Computed values

PBEsol run on tetragonal Ag8Ge [I4/mmm] finished: volume = 16.7 Å³/atom
PET-OMat-S (machine-learned potential) run on monoclinic SrLi2Y3S6 [C2/m] finished: volume = 22.0 Å³/atom
r2SCAN run on cubic HfPdNiGa [F-43m] finished: volume = 15.0 Å³/atom
MACE-MPA-0 (machine-learned potential) run on rhombohedral Sc4IrCoNi2 [R-3m] finished: volume = 16.0 Å³/atom
BEEF-vdW run on tetragonal Co4Si [I4/m], spins parallel finished: volume = 10.8 Å³/atom
PET-OMat-S (machine-learned potential) run on monoclinic KInP2S7 [C2], at 0.5 GPa finished: volume = 25.9 Å³/atom; vs experimental value: KInP2S7 (C2) at ambient pressure: volume 24.74 Å³/atom (diffraction)
PBEsol run on CdS [R3m] finished: volume = 24.7 Å³/atom; vs experimental value: CdS (F-43m): volume 24.81 Å³/atom (diffraction)
PET-OMat-S (machine-learned potential) run on hexagonal W2Ir3Co3 [P-6m2], +1.5% biaxial strain in the (11-20) plane finished: volume = 13.7 Å³/atom